Rb2O6IBr in R3m was studied in DFT (PBEsol), where its birefringence (extraordinary less ordinary index) equals -0.149.

Within DFT (PBE), zinc blende ZnS is found to have a calculated band gap of 2.0 eV. In experiments on it, the band gap is 3.67 eV (cubic, 298 K).

ScInN2 in P4/mmm (under 12 GPa pressure) was studied in PET-OMat-S (machine-learned potential), where its volume equals 12 Å³ per atom.

MgZn2S3 in I-4m2 was studied in DFT (PBEsol), where its electron effective mass equals 0.19 electron masses.

HfWNbC3 in P3m1 was studied in DFT (PBEsol), where its lowest optical phonon at the zone centre (negative if imaginary) equals 101.7 cm⁻¹.

Within DFT (r2SCAN), Au2Bi in Fd-3m is found to have a formation energy of 0.0 eV per atom.

CuPt-type InAlP2 was studied in DFT (PBEsol) (remark: without LO-TO splitting), where its highest zone-center phonon equals 419 cm⁻¹.

Within DFT (PBEsol), TaRhRu2 in P4/mmm (remark: without LO-TO splitting) is found to have a highest zone-center phonon of 218 cm⁻¹.

Within DFT (LDA), 3C-SiC is found to have a hole mass (harmonic mean over directions) of 0.493 m_e. In the lab, SiC (F-43m) shows a hole mass of 0.45 m_e (3C).

cubic BaCl2 was studied in DFT (PBEsol), where its shear modulus (Hill average) equals 12.92 GPa, its Young's modulus (Hill average) equals 34.37 GPa, its elastic constant C11 equals 56.11 GPa, its elastic constant C12 equals 22.36 GPa and its elastic constant C44 equals 10.80 GPa.

BAl2As3 in P3m1 was studied in PET-OMAD-S (machine-learned potential), where its volume equals 20 Å³ per atom.

Within DFT (PBEsol), Rh in Fm-3m is found to have a volume of 14 Å³ per atom. In experiments on it, the volume is 13.75 Å³/atom (diffraction).

fluorite-type AuGa2 was studied in MACE-MPA-0 (machine-learned potential), where its volume equals 20 Å³ per atom. In the lab, AuGa2 (Fm-3m) shows a volume of 18.57 Å³/atom (diffraction).

Within PBEsol0, HfNiGe in F-43m is found to have a calculated band gap of 1.4 eV.

Within DFT (PBEsol), Zr2HfC in P63/mmc is found to have a bulk modulus of 130 GPa.

Within DFT (r2SCAN), antiperovskite Ni3InN is found to have an electron-phonon coupling constant λ of 0.252 and an electrons' mean free path at 300 K of 11.04 nm.